[rVV10] CrPS4 [C2/m, #12]: volume = 20.5 Å³/atom; vs experimental value: CrPS4 (C2): volume 20.16 Å³/atom (diffraction)
[DFT (PBEsol)] yavapaiite-type BaMoP2O8: volume = 14.3 Å³/atom; vs experimental value: volume 14.06 Å³/atom (diffraction)